DFT results

At the AM05 level, Pb₁₃SbSn₂S₁₆ (P1, triclinic) (remark: doubtful) shows a largest spin moment on one atom of 0.022 μB.
At the DFT-PBEsol level, a neutral V-on-Cr antisite in V2MoCr (Fm-3m) (32-atom cell, from the pure elements) shows a formation energy of 0.05 eV.
At the DFT-r2SCAN level, the (10-10) surface of Mg3Y3IrZn2 (P-62m) (12.3 Å film) shows a density of states within about 0.2 eV of the Fermi level of 0.977 states/eV per atom.
According to DFT-r2SCAN, SnAgBaNaSe₄ (I-4, tetragonal) has a formation energy of -1.10 eV per atom.
At the rev-vdW-DF2 level, Sr_{Sn}× (8-fold site) in Sn₅Au₂Sr₅ (C2/m, monoclinic) (36-atom cell) (remark: doubtful: a label or description may not fit the structure that was computed) shows a density of states within about 0.4 eV of the Fermi level of 0.508 states/eV per atom.
According to DFT-HSE06, Zn_{Cu} in Al₂CuNiPt₂Ti₂ (P-4m2, tetragonal) (1 in 4) has a substitution energy of 0.19 eV.
At the DFT-HSE06 level, Al₁₆Ir₇Ti₆ (Fm-3m, cubic) (remark: doubtful) shows a density of states within about 0.4 eV of the Fermi level of 0.405 states/eV per atom.
At the DFT-PBEsol level, the (110) Rb₃As₂ surface (C2/c, monoclinic) (18.9 Å film) shows a work function of 1.89 eV.
At the DFT-HSE06 level, the (100) Pt₂FeW surface (I4/mmm, tetragonal) (3.8 Å film) shows a work function of 5.07 eV.
According to DFT-HSE06, N_{O} (site 3 of 3) in beta-trilithium phosphate (1 in 16) has a computed widest gap near the Fermi level of 4.000 eV, a computed gap between filled and empty levels of 2.730 eV, a net spin moment of the cell of 1 μB and a largest spin moment on one atom of 0.562 μB. In the lab, undoped Li3PO4 (Pnma) shows an optical gap of 8.37 eV (single crystal, 78 K, optical absorption edge at K = 100 cm-1).
At the DFT-r2SCAN level, the (100) surface of In4PAs2Sb (I-42m) (6.1 Å film) shows a surface energy of 0.74 J/m².
According to vdW-DF-C09, Sn substituting for Bi in Sr3BiO6 (R-3) (1 in 4) (remark: doubtful: it includes the strain energy of another functional's geometry) has a substitution energy of -0.81 eV.